{"formula": "Pb2RbBr5", "sg": "I4/mcm, tetragonal", "xc": "HSE06, corrected for spin-orbit coupling", "calculated least direct gap [eV]": 3.52, "measured": "optical gap 3.36 eV (tetragonal (NH4)Pb2Br5 type, powder, 300 K, diffuse reflectance UV-Vis)"}
{"formula": "MnHoO3", "sg": "P6_3cm, hexagonal", "xc": "r²SCAN+D3", "remark": "4f levels left out", "calculated least direct gap [eV]": 1.01, "measured": "optical gap 1.35 eV (powder, absorption edge)"}
{"formula": "double perovskite AgTlCs2Br6", "xc": "HSE06, corrected for spin-orbit coupling", "calculated least direct gap [eV]": 0.13, "measured": "band gap 0.95 eV (double perovskite, direct, parity-forbidden transition)"}
{"formula": "Ti4CdCu3O12", "sg": "Im-3, cubic", "xc": "HSE06", "calculated least direct gap [eV]": 3.39}
{"formula": "cubic ZrO2", "sg": "Fm-3m", "xc": "r²SCAN+D3", "calculated least direct gap [eV]": 4.32, "measured": "ZrO2 (monoclinic, P21/c): smallest direct gap 5.3 eV (electron energy loss spectroscopy)"}
{"formula": "Tl-2212 (Cu2CaBa2Tl2O8)", "xc": "HSEsol", "calculated least direct gap [eV]": 1.75}
{"formula": "rutile TiO2", "xc": "r²SCAN+rVV10", "calculated least direct gap [eV]": 2.22, "measured": "smallest direct gap 3.2 eV (rutile)"}
{"formula": "AgBiP2S6", "sg": "P-1", "xc": "HSE06", "remark": "it relaxed far from the starting structure", "calculated least direct gap [eV]": 2.34, "measured": "band gap 1.7 eV (powder, 295 K, diffuse reflectance)"}
{"formula": "Tl3AsS4 fangite", "case": "cell and ions relaxed in r2SCAN+rVV10", "xc": "HISS", "calculated least direct gap [eV]": 2.48, "measured": "band gap 1.8 eV"}
{"formula": "Ti3O7H2", "sg": "C2/m, monoclinic", "case": "cell and ions relaxed in r2SCAN+rVV10", "xc": "DD-RSH-CAM", "calculated least direct gap [eV]": 6.47, "measured": "Ti3O7H2 (layered trititanate, C2/m): band gap 3.65 eV (nanostructure, UV-vis diffuse reflectance)"}
{"formula": "Cs2HgSn3Se8", "sg": "P212121", "case": "on the r2SCAN+rVV10 structure", "xc": "PBE0", "calculated least direct gap [eV]": 2.52, "measured": "band gap 1.96 eV (orthorhombic)"}
{"formula": "VAgCs2S4", "sg": "Fddd, orthorhombic", "xc": "HSEsol", "calculated least direct gap [eV]": 2.63}
{"formula": "hexagonal perovskite Nb4Ba5O15", "case": "r2SCAN-optimized structure", "xc": "B3LYP", "calculated least direct gap [eV]": 4.55, "measured": "smallest direct gap 3.9 eV (powder, diffuse reflectance)"}
{"formula": "defect chalcopyrite In2HgTe4", "sg": "I-4, tetragonal", "case": "cell and ions relaxed in r2SCAN+rVV10", "xc": "B3LYP", "calculated least direct gap [eV]": 1.55, "measured": "band gap 0.86 eV"}
{"formula": "Dy2S3", "sg": "Pnma, orthorhombic", "case": "r2SCAN-optimized structure", "xc": "HISS", "remark": "4f levels left out", "calculated least direct gap [eV]": 1.90, "measured": "band gap 1.77 eV (orthorhombic)"}
{"formula": "Pb2O3", "sg": "P2_1/c, monoclinic", "xc": "revPBE", "calculated least direct gap [eV]": 1.15}
{"formula": "Pb2NbO8Se2Cl", "sg": "P2_1, monoclinic", "xc": "B3LYP", "remark": "it relaxed far from the starting structure", "calculated least direct gap [eV]": 4.17}
{"formula": "ZnCo2O4", "sg": "Fd-3m", "case": "on the r2SCAN+U structure", "xc": "DD-r²SCANH with spin-orbit coupling", "calculated least direct gap [eV]": 3.87, "measured": "ZnCo2O4 (Fd-3m): band gap 1.3 eV (film, x-ray photoemission and absorption with optical spectroscopy)"}
{"formula": "rhombohedral CrBr3", "xc": "r²SCANh", "calculated least direct gap [eV]": 3.00, "measured": "optical gap 1.68 eV (4.2 K, optical absorption)"}
{"formula": "BiAgCs2Cl6 double perovskite", "case": "cell and ions relaxed in r2SCAN+rVV10", "xc": "B3LYP", "calculated least direct gap [eV]": 4.18}
{"formula": "ceria (CeO2)", "sg": "Fm-3m, cubic", "case": "r2SCAN-optimized structure", "xc": "HSE06 with spin-orbit coupling", "calculated least direct gap [eV]": 3.61, "measured": "smallest direct gap 3.37 eV (fluorite, powder, diffuse reflectance)"}
{"formula": "BiSbTeSe2", "sg": "R3m", "xc": "HSE06+D3", "calculated least direct gap [eV]": 0.52, "measured": "BiSbTeSe2 (alloy, R-3m): band gap 0.16 eV (300 K, onset of infrared transmittance)"}
{"formula": "antiferroelectric KCN", "xc": "r²SCANh", "calculated least direct gap [eV]": 6.86}
{"formula": "BiNaCs2Cl6", "sg": "Fm-3m, cubic", "xc": "HSEsol", "calculated least direct gap [eV]": 4.79}
{"formula": "rhodochrosite (MnCO3)", "xc": "BLYP", "calculated least direct gap [eV]": 2.39}
{"formula": "elpasolite InAgCs2Cl6", "case": "cell and ions relaxed in r2SCAN+rVV10", "xc": "DD-RSH-CAM with spin-orbit coupling", "calculated least direct gap [eV]": 4.20}
{"formula": "monoclinic LaPO4", "xc": "vdW-DF3-opt2", "calculated least direct gap [eV]": 4.72, "measured": "optical gap 8.0 eV (host exciton creation energy near 10 K)"}
{"formula": "Gd2Ba3P4S16", "sg": "Pbcn, orthorhombic", "case": "r2SCAN-optimized structure", "xc": "r²SCANh", "calculated least direct gap [eV]": 3.40}
{"formula": "CdBiO2Cl", "sg": "P2_1/m, monoclinic", "xc": "HSE06, corrected for spin-orbit coupling", "calculated least direct gap [eV]": 4.19}
{"formula": "InNaSe2", "sg": "R-3m, rhombohedral", "case": "r2SCAN-optimized structure", "xc": "G0W0@r²SCAN, plus r²SCAN's shift by spin-orbit coupling", "calculated least direct gap [eV]": 2.34}
{"formula": "forsterite (Mg2SiO4)", "case": "r2SCAN-optimized structure", "xc": "r²SCANh", "calculated least direct gap [eV]": 6.55, "measured": "band gap 8.7 eV (forsterite, 300 K, normal-incidence specular reflectance)"}
{"formula": "In2Li2GeS6", "sg": "Cc, monoclinic", "case": "r2SCAN-optimized structure", "xc": "CAM-B3LYP", "calculated least direct gap [eV]": 5.88, "measured": "optical gap 3.45 eV (at an unstated temperature)"}